We ran DFT-r2SCAN on VZrNiN2 (I4mm, No. 107) and found that its formation energy is -1.14 eV/atom.
When NaBiC2O6 (Pmc2_1, No. 26) is calculated with DFT-HSE06 (remark: without LO-TO splitting), the highest zone-center phonon frequency is 1538 cm-1.
We ran r2SCAN, for the best-conducting or the mean polarisation on BeReZr (Pnma, No. 62) and found that its energy of the lowest plasmon for the best-conducting or the mean polarisation is 20.68 eV.
When TiOCl2 (Imm2, No. 44) is calculated with DFT-HSE06, the calculated band gap is 3.32 eV.
We ran DFT-r2SCAN on Be2OsC6N6 (Immm, No. 71) and found that its net magnetic moment is 0.00 μB/atom.
We ran DFT-PBEsol on CdBi2S4 (Fd-3m, No. 227) and found that its density is 5.93 g/cm³.
When CsAsO2 (Pbcm, No. 57) is calculated with DFT-r2SCAN, the volume is 22.7 Å³/atom.
When Cs2Se (Pnma, No. 62) is calculated with r2SCAN+rVV10, the volume is 42.7 Å³/atom.
When TlK3F4 (R3m, No. 160) is calculated with r2SCAN, harmonic, the lowest optical phonon at Γ (negative if imaginary) by r2SCAN is 32 cm⁻¹, the highest phonon at Γ without the LO shift by r2SCAN is 183 cm⁻¹, the lowest phonon among the waves that double the cell (negative if imaginary) by r2SCAN is 23 cm⁻¹, the most imaginary phonon (negative, or 0 if there is none) by r2SCAN is 0 cm⁻¹, the top of the phonon spectrum by r2SCAN is 309 cm⁻¹ and the mean phonon frequency by r2SCAN is 141 cm⁻¹.
We ran DFT-r2SCAN on Ni9Zn3Na4O16 (P2/m, No. 10) (remark: the magnetic order is undecided) and found that its largest atomic moment is 1.60 μB, its magnetisation is 0.23 T, its size of the spin polarisation at Fermi level is 100 % and its lead of parallel spins over the best other order is -69 meV per magnetic atom.
When NaGeTe (P4/nmm) is calculated with r2SCAN, from the optical spectrum, the plasma energy of the free electrons is 3.62 eV.
We ran DFT-r2SCAN on CdCaLi (Pnma, No. 62) and found that its formation energy is -0.24 eV/atom.
When Ra2ZrSe4 (Pnma) is calculated with r2SCAN+rVV10, the lowest optical vibration is 8 cm⁻¹ and the highest vibration at Γ, with the longitudinal shift is 321 cm⁻¹.
We ran r2SCAN+rVV10 on AcLiSb2Se (Cm, No. 8) and found that its density is 6.85 g/cm³, its energy above competing phases is 36 meV/atom, its cohesive energy is 3.99 eV/atom and its states at Fermi level is 0.20 per eV per atom.
When AlLi2NaAs2 (I-42d, No. 122) (start: r²SCAN) is calculated with G₀W₀@r2SCAN, the least direct gap by G0W0 from r2SCAN is 2.57 eV and the excess of the least direct gap over the band gap by G0W0 from r2SCAN is 0.00 eV.
When Tl4SeCl2 (Cc, No. 9) is calculated with r2SCAN+rVV10, the hole mass in the heaviest direction is 4.73 mₑ, the holes' distance to the next band at their edge is 0.47 eV, the electrons' least distance to the next band, among the states near their edge is 0.70 eV, the holes' least distance to the next band, among the states near their edge is 0.25 eV and the mean mass of the heavier carrier is 0.72 mₑ.
When CsRb2 (P63/mmc) is calculated with DFT-r2SCAN, the volume is 104.2 Å³/atom.
When MgNaSb (P4/nmm, No. 129) is calculated with rev-vdW-DF2, the net magnetic moment is 0.00 μB/atom.
We ran r2SCAN+rVV10 on NbPbNBr4 (C2, No. 5) and found that its net magnetic moment is 0.00 μB/atom.
When AcNaGeS4 (P2_1, No. 4) is calculated with DFT-PBEsol, the net magnetic moment is 0.00 μB/atom.
When KCl3 (P2_1, No. 4) is calculated with r2SCAN+rVV10, the volume is 27.4 Å³/atom.
We ran DFT-r2SCAN on RhBO3 (R-3c, No. 167) and found that its net magnetic moment is 0.00 μB/atom.
In the lab, LiFeO2 (alloy, Fm-3m) shows a formation enthalpy of -750.7 kJ/mol (solution calorimetry). We ran DFT-r2SCAN on layered LiFeO2 (R-3m) and found that its formation energy is -1.87 eV/atom.
When Ag5Y3 (P-62m, No. 189) is calculated with DFT (LDA), the volume is 21.2 Å³/atom.
We ran r2SCAN+rVV10 on ZnIr2Se4 (Fd-3m) and found that its net magnetic moment is 0.00 μB/atom.
We ran time-dependent LDA on MgS2 (Pa-3, No. 205) and found that its main peak of electron energy loss by TDDFT is 19.2 eV.
We ran a fit to the RPA's screening (on r2SCAN's bands) on SnHgBaS4 (Ama2, No. 40) and found that its inverse range of the screening is 1.22 Å⁻¹.
We ran anisotropic Eliashberg theory in r2SCAN on In2AcLa5 (I4/mmm, No. 139) and found that its superconducting temperature by anisotropic Eliashberg theory in r2SCAN is 13.8 K.
When AgTe2 (P-3m1, No. 164) is calculated with r2SCAN+rVV10, the volume is 26.6 Å³/atom.
We ran DFT-r2SCAN on PbPd4As3 (Imm2, No. 44) and found that its share of sunlight that a flat surface absorbs is 37 %, its plasmonic quality −ε1/ε2 at 633 nm is 0.28, its reflectance at 633 nm is 61 %, its transmittance of daylight through a film 10 nm thick is 24 %, its contrast of the reflectance between polarisations at 633 nm is 11 points and its ratio of the second-greatest to the greatest of the three principal plasma energies is 0.69.
When Cu3TlO2 (P-3m1, No. 164) is calculated with DFT-HSE06, the volume is 17.9 Å³/atom.
We ran DFT-HSE06 on CdGeSiO5 (C2/c) and found that its volume is 10.6 Å³/atom.